Simulation summary

hafnium tin platinum sulfide HfSnPtS6, Bi_Pt in a sheet, 1 in 4 | HSE12 | CBM depth below vacuum 6.46 eV
In3GaAl2Sb6 in P2, Zn substituting for Al, 1 in 4 | r2SCAN | lattice parameter a 6.313 Å | b 6.371 Å | unit-cell edge length c 10.02 Å | ⟨d_NN⟩ (dopant site, 4-fold coordination) 2.650 Å | relative change in mean atomic volume -0.560 %
PbInClI2 in Cmcm, 2D form, 1 layer | rVV10 | VBM depth below vacuum 5.56 eV
Pb5CdS6 in P-3m1, neutral Pb-on-S antisite (site 2 of 3), 36-atom cell | PBEsol (remark: doubtful: the moment doesn't fit the electron count, so bands are partly filled on this k-mesh) | total spin magnetic moment of the cell 0.753 μB | max. atomic spin moment m_s 0.148 μB
intermetallic FePt3Ga in C2/c | SevenNet-0 (machine-learned potential) (remark: without LO-TO splitting) | maximum zone-center phonon frequency (no LO-TO splitting) 211 cm-1
ordered Sc0.25Ga0.125Al0.625N in Cm | revPBE0 | calculated largest spacing between adjacent energy levels near the Fermi level 5.514 eV | calculated HOMO-LUMO energy gap ΔE_HL 5.514 eV
beta-Nb2C in P-31m, Mg substituting for Nb, 1 in 18 | PBEsol | energy of substitution 2.24 eV
ordered Sb2S0.5Te2.5, V_Te⁰ (site 5 of 5) in a sheet, 20-atom cell | r2SCAN (remark: doubtful) | VBM depth below vacuum 4.90 eV
hafnium pentatelluride in Cm | rVV10 | average volume per atom 33.4 A^3/atom; vs measured: HfTe5 (Cmcm): volume 32.95 Å³/atom (diffraction)
NaCl-type scandium monosulphide, Se_S, 3.7% Se | r2SCAN (remark: doubtful: the k-mesh, or the interpolation on it, may be too coarse) | ⟨d_NN⟩ (dopant site, 6-fold coordination) 2.708 Å
InGa3PAs3 in R3m, neutral As-on-P antisite, 32-atom cell, from the pure elements | PBEsol | formation energy 0.03 eV
full-Heusler SnNi2Hf in Fm-3m, (110) face, 8.8 Å film | r2SCAN | average nearest-neighbor distance 2.606 Å | film thickness (nucleus to nucleus) 6.960 Å | minimum interatomic distance 2.579 Å
Sc3Mo4 in I4/mmm, (100) surface, 6.3 Å film | AM05 | density of states N(E) averaged over approximately E_F ± 0.2 eV 1.656 states/eV per atom
vanadium aluminum selenide V4AlSe8 in F-43m, (001) face, 5.0 Å film | PBEsol | CBM depth below vacuum 4.97 eV
intermetallic SrCuIn3 in I4mm, (100) face, 9.0 Å film | PBEsol | surface energy per unit area 0.81 J/m^2
SnAg2BaTe2SSe in P1 | PBEsol | effective mass of electrons 0.42 m₀
intermetallic La2Cu2Ga in C2/m, Zn_Cu, 1 in 14 | SevenNet-l3i5 (machine-learned potential) | energy of substitution -0.16 eV
titanium zinc nitride Ti3ZnN in P6_3/mmc, (10-10) face, 19.6 Å film | r2SCAN | density of states N(E) averaged over approximately E_F ± 0.2 eV 0.566 states/eV per atom
ordered Sc0.5In0.5N in Pmc2_1, (010) face, 18.3 Å film | r2SCAN | calculated direct gap E_g,dir 1.968 eV
MgNa2H4S2O8 in P-1, As_O (site 4 of 4), 1 in 16 | rev-vdW-DF2 | total spin magnetic moment of the cell 1 μB | max. atomic spin moment m_s 0.329 μB
Y6Si2PTe3 in C2/m | vdW-DF3-opt1 | density of states N(E) averaged over approximately E_F ± 0.4 eV 0.257 states/eV per atom
intermetallic HfMnPd14 in P4/mmm, V_Pd⁰ (site 1 of 5), 32-atom cell | r2SCAN (remark: doubtful: the average over energy may be far from the value at the Fermi level itself, and can even change the other way) | density of states N(E) averaged over approximately E_F ± 0.4 eV 0.926 states/eV per atom
zinc aluminum selenide in I-42m, (101) face, 4.9 Å film | BLYP (remark: doubtful: it includes the strain energy of another functional's geometry) | surface energy per unit area 0.37 J/m^2
HfBa2S2Se2 in I4/mmm, (100) face, 4.9 Å film | r2SCAN | VBM depth below vacuum 4.92 eV